Simulation summary

GGA-PBEsol run on Al2As3Ga (Imm2, orthorhombic) finished: unit cell dimension a = 4.013 Å, b lattice parameter = 12.04 Å, unit-cell edge length c = 5.674 Å
r²SCAN run on La5Sb3 (P63/mcm, hexagonal), La-site Sr (8-fold site), 1 in 20 finished: unit cell dimension a = 9.576 Å, unit-cell edge length c = 6.715 Å, average distance from the dopant site to its 8 nearest neighbors = 3.429 Å, change in cell volume per atom = 0.403 %
GGA-PBEsol run on β-Si3N4 (P63/m), B substituting for Si, 1 in 12 finished: unit cell dimension a = 7.590 Å, unit-cell edge length c = 2.891 Å, average distance from the dopant site to its 4 nearest neighbors = 1.605 Å, change in cell volume per atom = -2.574 %
GGA-PBE run on Ag4OS (P-43m, cubic) finished: unit cell dimension a = 5.110 Å
PBE+D3(BJ) run on In4S2SeTe (P3m1, trigonal), S-site Sb (site 2 of 2), 1 in 8 finished: unit cell dimension a = 4.076 Å, unit-cell edge length c = 16.68 Å, average distance from the dopant site to its 3 nearest neighbors = 2.768 Å, change in cell volume per atom = 2.125 %
GGA-PBE run on Mg4PdZn (C2/m, monoclinic) finished: unit cell dimension a = 10.66 Å, b lattice parameter = 3.324 Å, unit-cell edge length c = 6.668 Å, theoretical density = 3.983 g/cm3, mean nearest-neighbour (NN) spacing = 2.770 Å, cell angle beta (conventional cell) = 108.4 deg
PBE+D3(BJ) run on Ga2Hg2Se3Te (P3m1, trigonal) finished: unit cell dimension a = 3.749 Å, unit-cell edge length c = 17.02 Å
GGA-PBEsol run on BiSbTe4Tl2 (P-1, triclinic) finished: unit cell dimension a = 4.456 Å, b lattice parameter = 7.723 Å, unit-cell edge length c = 8.127 Å
GGA-PBE run on MoPt4V (C2/m, monoclinic) finished: unit cell dimension a = 9.239 Å, b lattice parameter = 2.758 Å, unit-cell edge length c = 7.814 Å, theoretical density = 17.06 g/cm3, mean nearest-neighbour (NN) spacing = 2.721 Å, cell angle beta (conventional cell) = 115.0 deg
PBE+D3(BJ) run on CdI2-type PtSe2 finished: unit cell dimension a = 3.772 Å, unit-cell edge length c = 4.818 Å; vs measured: a = 3.724, c = 5.062 Å (trigonal, C6)
r²SCAN run on AlSb (F-43m) finished: unit cell dimension a = 6.184 Å, theoretical density = 4.179 g/cm3, mean nearest-neighbour (NN) spacing = 2.678 Å, average distance between Al and its 4 nearest neighbours = 2.678 Å; vs measured: a = 6.13 Å (single crystal, 300 K), density = 4.26 g/cm³ (cubic, 298 K)
DFT-LDA run on orthorhombic GeNi finished: unit cell dimension a = 5.273 Å, b lattice parameter = 3.408 Å, unit-cell edge length c = 5.693 Å, theoretical density = 8.528 g/cm3, mean nearest-neighbour (NN) spacing = 2.302 Å, shortest interatomic distance = 2.302 Å; vs measured: a = 5.381, b = 3.428, c = 5.811 Å (on the paper's own axes)
rev-vdW-DF2 run on GeSb2Sc2Se7 (P-3m1, trigonal), Se-site I (next to 6 Sb), 4.76% I finished: unit cell dimension a = 3.972 Å, unit-cell edge length c = 22.53 Å, average distance from the dopant site to its 6 nearest neighbors = 3.214 Å, change in cell volume per atom = 1.359 %
GGA-PBE run on Al4AsP2Sb (R3m, rhombohedral) finished: unit cell dimension a = 4.055 Å, unit-cell edge length c = 39.90 Å, theoretical density = 3.214 g/cm3, mean nearest-neighbour (NN) spacing = 2.442 Å, shortest interatomic distance = 2.388 Å
r²SCAN run on SiGe (P3m1), As substituting for Ge, 1 in 18 finished: unit cell dimension a = 3.917 Å, unit-cell edge length c = 6.409 Å, average distance from the dopant site to its 4 nearest neighbors = 2.436 Å, change in cell volume per atom = -0.055 %
GGA-PBE run on ordered Sn0.5Ge0.5O2 (P21/c, monoclinic) finished: unit cell dimension a = 5.538 Å, b lattice parameter = 4.693 Å, unit-cell edge length c = 5.554 Å, cell angle beta (conventional cell) = 112.5 deg